First-principles data

trigonal Cd₅HgSe₆ (P3m1, no. 156) by GGA-PBE => volume 30.4 Å³/atom
perovskite potassium zinc fluoride (Pm3̄m, no. 221), -2.25% strain applied along the [001] axis by GGA-PBEsol => volume 13.1 Å³/atom; vs measured: unstrained KZnF3 (Pm-3m): volume 13.29 Å³/atom (diffraction)
TiSi (Cmmm), +1.5% uniaxial strain along [001] by GGA-PBE => lowest optical phonon at the zone centre (negative if imaginary) 121.8 cm⁻¹
monoclinic Al₃Ga₃P₂As₄ (Cm, no. 8) by GGA-PBEsol => hole mass (harmonic mean over directions) 0.192 m_e
TiMoN2 (P63/mmc), at 4 GPa by MACE-MPA-0 (machine-learned potential) => volume 9.8 Å³/atom
double perovskite Ca₂TiSiO₆ by r²SCAN => volume 10.2 Å³/atom; vs measured: volume 10.17 Å³/atom (diffraction)
WVN2 (C2/c) by PET-OMat-S (machine-learned potential) => lowest optical phonon at the zone centre (negative if imaginary) -68.27 cm⁻¹
trigonal Hg₄Zn₄S₇Se (P3m1, no. 156), -4.5% strain along [0001], no Poisson relaxation by GGA-PBE (remark: without LO-TO splitting) => highest zone-center phonon frequency 336 cm-1
monoclinic ScAlIn₂N₄ (P2/m, no. 10), (001) in-plane biaxial strain of +1% by GGA-PBE => lowest optical phonon at the zone centre (negative if imaginary) 113.7 cm⁻¹
CuAu-ordered InGaSb2 (P-4m2), +1% biaxial strain in the (001) plane by revPBE => computed band gap 0.00 eV; vs measured: unstrained Ga0.5In0.5Sb (alloy, F-43m): band gap 0.34 eV
cubic manganese telluride (Fm3̄m, no. 225) by GGA-PBEsol (remark: not the ground state) => density of states within about 0.2 eV of the Fermi level 0.748 states/eV per atom, mean Fermi velocity 5.205 10⁵ m/s, spin polarisation near the Fermi level -36.32 %, largest spin moment on one atom 3.877 μB; vs measured: MnTe (NiAs type, P63/mmc): ordered moment 5 μB (for Mn)
cubic Ni₂ZnCu (Fm3̄m, no. 225) by GGA-PBEsol (remark: doubtful) => density of states within about 0.2 eV of the Fermi level 0.278 states/eV per atom
MgGeN2 (R3m), -0.75% biaxial strain in the (0001) plane by GGA-PBEsol => strain normal to the (0001) plane 0.287 %
rhombohedral BTaSi₂ (R3m, no. 160), at a pressure of 8 GPa by rev-vdW-DF2 => density of states within about 0.2 eV of the Fermi level 0.360 states/eV per atom, mean Fermi velocity 6.014 10⁵ m/s
cubic Cu₂CoSn (Fm3̄m, no. 225) by TPSS => computed band gap 0.00 eV
orthorhombic TiCo₂NiSi₂ (Pmn2₁, no. 31) by SevenNet-l3i5 (machine-learned potential) => bulk modulus 186 GPa
MnBr2 (C2/m), on the lattice of MnCl2 by HSEsol => computed band gap 3.78 eV; vs measured: MnBr2 (P-3m1): band gap 5.1 eV (film, 2 layers, 1.7 K, scanning tunnelling spectroscopy)
orthorhombic HfTiN₂ (Pmmn, no. 59) by GGA-PBE => formation energy -1.65 eV/atom
ZnCd5Te6 (P31m), +1% biaxial strain in the (0001) plane by r²SCAN => strain normal to the (0001) plane -0.688 %
Sr2CuTl2O6 (Cmce) by MACE-MPA-0 (machine-learned potential) => formation energy -1.60 eV/atom
rhombohedral Li₂SbAsO₆ (R3̄, no. 148), R3̄-type order, 0% pairs of dissimilar atoms by SevenNet-l3i5 (machine-learned potential) => energy relative to the R3 order 20.63 meV/atom
orthorhombic GeS (Pnma) by r2SCAN+rVV10 => shear modulus (Hill average) 22.94 GPa, Young's modulus (Hill average) 54.81 GPa, Poisson's ratio (Hill average) 0.194
hexagonal cobalt(II) selenide (P6₃/mmc, no. 194), at a pressure of 3 GPa by r2SCAN+rVV10 => density of states within about 0.2 eV of the Fermi level 0.765 states/eV per atom, mean Fermi velocity 3.528 10⁵ m/s
hexagonal Ga₂SeS (P6₃mc, no. 186), (0001) in-plane biaxial strain of +0.75% by revPBE+D3 => mean electron effective mass 0.15 m_e
PbHgSe₂, 2D sheet, in-plane εxx = εyy = +0.75% by GGA-PBEsol => hole mass (harmonic mean over directions) 0.076 m_e, energy relative to the unstrained cell 0.819 meV/atom, mean in-plane stress, positive in tension 0.466 N/m
monoclinic SnSi₃O₈ (C2, no. 5) by GGA-PBEsol (remark: doubtful) => hole mass (harmonic mean over directions) 3.673 m_e
B2 ruthenium aluminide, (111) in-plane biaxial strain of +1.5%, no out-of-plane cell relaxation by AM05 => computed band gap 0.00 eV; vs measured: unstrained RuAl (Pm-3m): band gap 0 eV (metallic, no gap)
monoclinic Mo₃W₅N₈ (Cm, no. 8) by PET-OMat-S (machine-learned potential) => formation energy -0.37 eV/atom
orthorhombic ZrTaSi₄ (F222, no. 22) by PET-OMAD-S (machine-learned potential) => bulk modulus 149 GPa
monoclinic NbMoAs₄ (Cm, no. 8), +1.2% strain applied along the [010] axis by SCAN => density of states within about 0.2 eV of the Fermi level 0.471 states/eV per atom
cubic Li₃Pb (Fm3̄m, no. 225) by r²SCAN => lowest optical phonon at the zone centre (negative if imaginary) 194.4 cm⁻¹
trigonal As₃Ga₃N₄Sb₂ (P3m1, no. 156), at a pressure of 2 GPa by r²SCAN => computed band gap 0.00 eV